Calculated properties

According to SevenNet-l3i5 (machine-learned potential), Nb3Mo3PtAl (space group R3) has a c44 of 85.50 GPa, a polycrystalline Poisson's ratio ν (Hill average) of 0.346, a longitudinal sound velocity v_l (polycrystalline) of 5.521 km/s, a transverse acoustic velocity v_T in polycrystalline form of 2.676 km/s and a Θ_D (elastic) of 350.9 K.
According to PET-OMAD-S (machine-learned potential), Ni₂NH (space group P4̄m2, no. 115) has a c44 of 46.94 GPa, a polycrystalline Poisson's ratio ν (Hill average) of 0.348, a longitudinal sound velocity v_l (polycrystalline) of 6.092 km/s, a transverse acoustic velocity v_T in polycrystalline form of 2.943 km/s and a Θ_D (elastic) of 492.7 K.
According to MACE-MPA-0+D3(BJ) (machine-learned potential), Ba₂GaTaN₄ (space group P4mm, no. 99) has a c44 of 34.28 GPa.
At the PET-OMat-S (machine-learned potential) level, Ni₂HfMnO₆ (space group R3, no. 146) (remark: not the ground state) shows a c44 of 80.46 GPa, a polycrystalline Poisson's ratio ν (Hill average) of 0.292, a longitudinal sound velocity v_l (polycrystalline) of 6.230 km/s, a transverse acoustic velocity v_T in polycrystalline form of 3.377 km/s and a Θ_D (elastic) of 509.8 K.
At the GGA-PBEsol level, ZnSc2O4 (space group Fd-3m) shows a c44 of 90.15 GPa, a polycrystalline Poisson's ratio ν (Hill average) of 0.297, a longitudinal sound velocity v_l (polycrystalline) of 7.724 km/s, a transverse acoustic velocity v_T in polycrystalline form of 4.152 km/s and a Θ_D (elastic) of 606.2 K.
According to SevenNet-l3i5 (machine-learned potential), tin(IV) nitride (Sn₃N₄) (space group P31c, no. 159) has a c44 of 39.25 GPa.
According to GGA-PBE, BaCaBi (space group I4/mmm, no. 139) has a c44 of 17.01 GPa, a polycrystalline Poisson's ratio ν (Hill average) of 0.210, a longitudinal sound velocity v_l (polycrystalline) of 2.891 km/s, a transverse acoustic velocity v_T in polycrystalline form of 1.752 km/s and a Θ_D (elastic) of 169.5 K.
According to MACE-MPA-0+D3(BJ) (machine-learned potential), Al₂TeSe (space group R3m, no. 160) has a c44 of 11.93 GPa and a polycrystalline Poisson's ratio ν (Hill average) of 0.268.
At the GGA-PBE level, InGaPSb (space group P3m1, no. 156) shows a c44 of 21.37 GPa, a polycrystalline Poisson's ratio ν (Hill average) of 0.279, a theoretical Vickers hardness (H_v, empirical model) of 3.853 GPa, a longitudinal sound velocity v_l (polycrystalline) of 4.096 km/s, a transverse acoustic velocity v_T in polycrystalline form of 2.267 km/s and a Θ_D (elastic) of 247.0 K.
At the MACE-MPA-0 (machine-learned potential) level, Mg₂SeTe (space group R3m, no. 160) shows a c44 of 11.79 GPa, a polycrystalline Poisson's ratio ν (Hill average) of 0.347, a longitudinal sound velocity v_l (polycrystalline) of 4.245 km/s, a transverse acoustic velocity v_T in polycrystalline form of 2.052 km/s and a Θ_D (elastic) of 219.6 K.
At the SevenNet-l3i5 (machine-learned potential) level, ScAlP₂ (space group P4/mmm, no. 123) shows a c44 of 22.20 GPa, a polycrystalline Poisson's ratio ν (Hill average) of 0.347, a longitudinal sound velocity v_l (polycrystalline) of 6.674 km/s, a transverse acoustic velocity v_T in polycrystalline form of 3.227 km/s and a Θ_D (elastic) of 414.8 K.
According to GGA-PBE, B2 AlRu has a c44 of 125.1 GPa, a polycrystalline Poisson's ratio ν (Hill average) of 0.276, a longitudinal sound velocity v_l (polycrystalline) of 6.664 km/s, a transverse acoustic velocity v_T in polycrystalline form of 3.708 km/s and a Θ_D (elastic) of 515.6 K. In the lab, it shows a Poisson's ratio of 0.28 (polycrystal, experimental column of Table 8).
According to r²SCAN, In₂PSb (space group P4̄m2, no. 115) has a c44 of 34.02 GPa, a polycrystalline Poisson's ratio ν (Hill average) of 0.285, a theoretical Vickers hardness (H_v, empirical model) of 4.044 GPa, a longitudinal sound velocity v_l (polycrystalline) of 4.122 km/s, a transverse acoustic velocity v_T in polycrystalline form of 2.259 km/s and a Θ_D (elastic) of 240.7 K.
At the PET-OMAD-S (machine-learned potential) level, Al₃PAs₂ (space group I4̄m2, no. 119) shows a c44 of 49.10 GPa, a polycrystalline Poisson's ratio ν (Hill average) of 0.279, a theoretical Vickers hardness (H_v, empirical model) of 5.656 GPa, a longitudinal sound velocity v_l (polycrystalline) of 6.093 km/s, a transverse acoustic velocity v_T in polycrystalline form of 3.376 km/s and a Θ_D (elastic) of 399.3 K.
At the LDA level, bcc wolfram shows a c44 of 146.0 GPa, a polycrystalline Poisson's ratio ν (Hill average) of 0.302, a longitudinal sound velocity v_l (polycrystalline) of 5.290 km/s, a transverse acoustic velocity v_T in polycrystalline form of 2.818 km/s and a Θ_D (elastic) of 376.8 K. Experimentally, it has a C44 of 151.4 GPa (single crystal), a Poisson's ratio of 0.28 (wire), a longitudinal speed of sound of 5180 m/s (298 K, annealed), a transverse speed of sound of 2890 m/s (298 K, annealed) and a Debye temperature of 310 K (approximate value).
At the PET-MAD-S 1.6 (machine-learned potential) level, La₂BiF₂Cl (space group P4mm, no. 99) (remark: doubtful: the cell is unstable against strain in DFT) shows a c44 of 7.46 GPa.
According to PET-OMat-S (machine-learned potential), In₅PAs₂Sb₂ (space group R3m, no. 160) has a c44 of 17.93 GPa.
At the GFN1-xTB (tight binding) level, hexagonal diamond Si (space group P63/mmc) shows a c44 of 34.55 GPa, a polycrystalline Poisson's ratio ν (Hill average) of 0.272, a theoretical Vickers hardness (H_v, empirical model) of 6.728 GPa, a longitudinal sound velocity v_l (polycrystalline) of 8.197 km/s, a transverse acoustic velocity v_T in polycrystalline form of 4.587 km/s and a Θ_D (elastic) of 542.3 K. Measurements on Si (3-layer polytype, Fd-3m) find a Debye temperature of 625 K (calorimetric, fitted where Cm = half of 3R). Measurements on Si (Fd-3m) find a Poisson's ratio of 0.23 (polycrystal), a longitudinal speed of sound of 8490 m/s, or 8.49 km/s (typical value) and a transverse speed of sound of 5.34 km/s. Measurements on Si (diamond, Fd-3m) find a Knoop hardness of 1150 kgf/mm², or 11.28 GPa (300 K).
According to rigid-ion Morse (force field), Zn₂SnGeO₆ (space group R3, no. 146) has a c44 of 47.56 GPa, a polycrystalline Poisson's ratio ν (Hill average) of 0.310, a longitudinal sound velocity v_l (polycrystalline) of 6.273 km/s, a transverse acoustic velocity v_T in polycrystalline form of 3.294 km/s and a Θ_D (elastic) of 501.7 K.
According to r²SCAN, B2 rhodium aluminide (space group Pm3̄m, no. 221) has a c44 of 122.4 GPa, a melting point of 2658 K, a polycrystalline Poisson's ratio ν (Hill average) of 0.288, a longitudinal sound velocity v_l (polycrystalline) of 6.620 km/s, a transverse acoustic velocity v_T in polycrystalline form of 3.609 km/s and a Θ_D (elastic) of 507.1 K. Experimentally, it has a melting point of 2333 K (phase-diagram study by thermal analysis).
According to GGA-PBEsol, Cd₅HgS₃Se₃ (space group P3m1, no. 156) has a c44 of 13.79 GPa, a polycrystalline Poisson's ratio ν (Hill average) of 0.369, a longitudinal sound velocity v_l (polycrystalline) of 3.681 km/s, a transverse acoustic velocity v_T in polycrystalline form of 1.679 km/s and a Θ_D (elastic) of 189.0 K.
According to PET-MAD-S 1.6 (machine-learned potential), Hf₄RuN₅ (space group I4/mmm, no. 139) has a c44 of 9.35 GPa and a polycrystalline Poisson's ratio ν (Hill average) of 0.377.
At the MACE-MPA-0 (machine-learned potential) level, ScBi₂AlO₆ (space group R3, no. 146) shows a c44 of 40.24 GPa, a polycrystalline Poisson's ratio ν (Hill average) of 0.271, a longitudinal sound velocity v_l (polycrystalline) of 4.629 km/s, a transverse acoustic velocity v_T in polycrystalline form of 2.594 km/s and a Θ_D (elastic) of 366.2 K.
At the MACE-MPA-0 (machine-learned potential) level, Mn₅CdS (space group P4/mmm, no. 123) shows a c44 of 33.84 GPa and an ω_max(Γ) of the simulation cell of 247.0 cm^-1.